Simulation summary

PbTi2SnO6 in Fm-3m by PBEsol (remark: without LO-TO splitting) -> highest zone-center phonon frequency 807 cm-1
CsCl-type CoAl, (001) plane strained biaxially by -1% by LDA -> lowest optical phonon at the zone centre (negative if imaginary) 352.8 cm⁻¹
Mn₄O₃S₃ in R32 by PBE -> largest spin moment on one atom 3.865 μB
PHF₂ in P2₁2₁2₁ by vdW-DF-cx -> volume 11.8 Å³/atom
Mg₃CdF₈ in Cmmm, +1.5% uniaxial strain parallel to [100] by PBEsol (remark: doubtful) -> hole mass (harmonic mean over directions) 1.568 m_e
GaAl₃N₄ in Pm by PBE -> shortest distance from Al to its first shell of neighbours 1.889 Å, longest distance from Al to its first shell of neighbours 1.917 Å
C14 CaMg₂ by PBE -> volume 28.2 Å³/atom; vs experimental value: volume 28.74 Å³/atom (293 K, diffraction)
Al₂Au in I4/mcm by MACE-MPA-0 (machine-learned potential) -> formation energy -0.19 eV/atom; vs experimental value: Al2Au (Fm-3m): formation enthalpy -30.2 kcal/mol (298 K)
Ti₂Ni₂AlP in R3m, constrained to the Ti₂Pt₂AlP lattice by GW (G0W0@PBE) -> theoretical smallest direct gap 0.671 eV
Ga5P2As3 in I-4m2 by MACE-MPA-0 (machine-learned potential) -> volume 22.5 Å³/atom
NaAlSi in P4/nmm, ε_biax = +2.25% in the (001) plane, all other strains zero by PBEsol (remark: without LO-TO splitting) -> highest zone-center phonon frequency 379 cm-1
Hf₂GeSiTe₈ in Pmmm by PET-OMAD-S (machine-learned potential) -> formation energy -0.19 eV/atom